First-principles data

| crystal | space group | system | method | remark | result | experimental value |
|---|---|---|---|---|---|---|
| Bi5SbS9 | - | free-standing 2D crystal | HSE06@PBE | - | electron affinity (EA) 5.10 eV | - |
| BiSbSe2I2 | Pmn21 | -2.25% biaxial strain in the (010) plane | PBE+D3(BJ) | - | calculated lowest direct bandgap 1.391 eV | - |
| ordered HTa0.5Nb0.5O3 | R-3 | - | GGA-PBEsol | - | conduction-band effective mass 0.53 m_e | - |
| Ge5C3 | P-43m | - | PW91 | doubtful | polycrystalline shear modulus in the Voigt-Reuss-Hill approximation 81.24 GPa; Hill-averaged Young's modulus 193.1 GPa; second-order elastic constant C11 186.8 GPa; second-order elastic constant C12 61.45 GPa; second-order elastic constant C44 96.66 GPa; Poisson's ratio (Voigt–Reuss–Hill average) 0.188 | - |
| Yb2Ti2O7 | Fd-3m | - | GGA-PBEsol | without LO-TO splitting | maximum zone-center phonon frequency (no LO-TO splitting) 790 cm^-1 | - |
| ZnSiN2 | R-3m | - | optB88-vdW | - | B0 216 GPa | - |
| B1 KCl | - | - | GGA-PBE | - | a-axis length 6.359 Å; crystallographic density Dx 1.926 g/cm3; mean nearest-neighbor separation 3.179 Å | a = 6.28 Å (298 K, x-ray diffraction), density = 1.98 g/cm³ (specific gravity) |
| cubic perovskite SrTiO3 | - | - | AM05 | doubtful | reciprocal of the direction-averaged inverse hole effective mass 1.144 m_e | - |
| LuLaTe6 | - | sheet, +0.75% biaxial strain in its plane | GGA-PBE | doubtful | DOS near EF (about ±0.2 eV) 0.278 states/eV per atom | - |
| PtCu6 | R-3m | at 2.5 GPa | GGA-PBEsol | - | mean atomic volume 11.9 A^3/atom | - |
| ordered CdS0.5Se0.5 | I212121 | - | DFT-LDA | - | reciprocal of the direction-averaged inverse hole effective mass 0.149 m_e | - |
| CoAl2O4 | Fd-3m | ε_biax = +3.6% in the (001) plane, all other strains zero | rigid-ion Morse (force field) | - | E(ε) − E(0) 30.72 meV atom⁻¹; avg. in-plane stress (+ = tension) 13.36 GPa | - |
| Zn3Ge3P4Br4 | Imm2 | - | GGA-PBE | - | crystallographic density Dx 4.130 g/cm3; mean nearest-neighbor separation 2.497 Å; a-axis length 7.685 Å; b-axis lattice constant 7.778 Å; lattice parameter c 11.54 Å; average distance from the Br site to its first coordination shell 2.905 Å | - |
| MoReS2Se2 | - | free-standing 2D crystal | GGA-PBEsol | - | DOS near EF (about ±0.2 eV) 0.475 states/eV per atom | - |
| rhombohedral Sb | R-3m | started as R-3m | PBE+D3(BJ) | - | second-order elastic constant C44 45.26 GPa; Poisson's ratio (Voigt–Reuss–Hill average) 0.225; longitudinal sound speed in the polycrystalline material 3.540 km s⁻¹; shear sound speed (polycrystalline) 2.109 km s⁻¹; ΘD (elastic) 224.2 K | C44 = 39.3 GPa (single crystal, 295 K), Poisson's ratio = 0.33 (293 K), longitudinal speed of sound = 3.42 km/s, transverse speed of sound = 1800 m/s (295 K), Debye temperature = 200 K (calorimetric, heat capacity Debye fit) |
| HfN | F-43m | - | GGA-PBE | - | mean atomic volume 14.8 A^3/atom | HfN (Fm-3m): volume = 11.53 Å³/atom (diffraction) |